Calculations on an arsenic dopant on a sulfur site (AsS) in spinel CdAl₂S₄ (doped with 12.5% arsenic) with HSE06 hybrid DFT (remark: doubtful: the moment doesn't fit the electron count, so bands are partly filled on this k-mesh) yield a calculated largest energy gap near the Fermi level of 1.441 eV, a calculated HOMO-LUMO energy gap ΔEHL of 0.000 eV, a M_tot per cell of 0.500 Bohr magnetons and a max. atomic spin moment ms of 0.155 Bohr magnetons. Measurements on undoped CdAl2S4 (tetragonal, I-4) find a band gap of 4.2 eV (approximate).
Calculations on a tin dopant on a gallium site (SnGa) (site 2 of 4) in rhombohedral ordered Ga₀.₅Al₀.₅N [R3m, rhombohedral] (doped with 25% tin) with HSE06+D3(BJ) (remark: doubtful: the moment doesn't fit the electron count, so bands are partly filled on this k-mesh) yield a calculated largest energy gap near the Fermi level of 0.989 eV, a calculated HOMO-LUMO energy gap ΔEHL of 0.000 eV, a M_tot per cell of 0.520 Bohr magnetons and a max. atomic spin moment ms of 0.130 Bohr magnetons.
With B3LYP, we obtain for a neutral silicon vacancy (VSi) in orthorhombic Pt1 Si1 Zr1 [Pnma, orthorhombic] (calculated in a cell of 24 atoms) a calculated largest energy gap near the Fermi level of 0.581 eV and a calculated HOMO-LUMO energy gap ΔEHL of 0.581 eV.
Calculations on P substituting for Si (site 1 of 12) in SnGe3Si12 [Cm] (1 in 36) with DFT (PBE) yield a calculated largest energy gap near the Fermi level of 0.244 eV and a calculated HOMO-LUMO energy gap ΔEHL of 0.000 eV.
With HSE06 hybrid DFT, we obtain for a neutral native oxygen interstitial (Oᵢ) in orthorhombic Ba1 O3 Ti1 [Amm2, orthorhombic] (+2.4% biaxial strain in the (001) plane, 30-atom supercell) a calculated largest energy gap near the Fermi level of 3.476 eV and a calculated HOMO-LUMO energy gap ΔEHL of 3.476 eV. Experimentally, undoped Ba1 O3 Ti1 (perovskite, P4mm) has a band gap of 3.3 eV (approximate).
With r2SCAN meta-GGA, we obtain for rhombohedral Mg9 S1 Te8 [R3m, rhombohedral] (two solute atoms far from each other) a calculated largest energy gap near the Fermi level of 2.933 eV and a calculated HOMO-LUMO energy gap ΔEHL of 2.933 eV.
With DFT (PBEsol), we obtain for monoclinic S1 Te2 [C2, monoclinic] a calculated largest energy gap near the Fermi level of 0.414 eV and a calculated HOMO-LUMO energy gap ΔEHL of 0.414 eV.
With HSE06 hybrid DFT, we obtain for hexagonal ordered W₀.₅Mo₀.₅SSe [P6̄m2, hexagonal] a calculated largest energy gap near the Fermi level of 1.064 eV and a calculated HOMO-LUMO energy gap ΔEHL of 1.064 eV. In the lab, W0.5Mo0.5SSe (alloy, P63/mmc) shows an optical gap of 1.74 eV (nanostructure, UV-Vis absorbance).